{"compound": "Y3CuGa2Al3(10-10) surface", "space_group": "P-62m", "system": "12.0 Å film", "method": "r2SCAN+rVV10", "calculated VBM–CBM gap [eV]": 0.00}
{"compound": "BaAu3Si(11-20) surface", "space_group": "R3m", "system": "16.9 Å film", "method": "HSE03", "calculated VBM–CBM gap [eV]": 0.00}
{"compound": "GaTe", "space_group": "R-3m", "system": "sheet, 1 layer", "method": "DFT-LDA", "calculated VBM–CBM gap [eV]": 1.35, "measured": "GaTe (C2/m): band gap = 1.67 eV (nanostructure, 4 layers, room-temperature photoluminescence peak)"}
{"compound": "PbHgSn2Se4", "space_group": "Cccm", "method": "HSE", "calculated VBM–CBM gap [eV]": 0.00}
{"compound": "Hg3Zn2Te5", "space_group": "R3m", "method": "GGA-PBEsol", "calculated VBM–CBM gap [eV]": 0.00}
{"compound": "Cs2Na4CuAgO4", "space_group": "Cmmm", "method": "PBEsol+U", "calculated VBM–CBM gap [eV]": 1.92}
{"compound": "TmCo2Ge2", "space_group": "I4/mmm", "method": "PBEsol+SOC", "calculated VBM–CBM gap [eV]": 0.00}
{"compound": "HfNiGa(10-10) surface", "space_group": "P-62m", "system": "17.6 Å film", "method": "HSE", "calculated VBM–CBM gap [eV]": 0.00}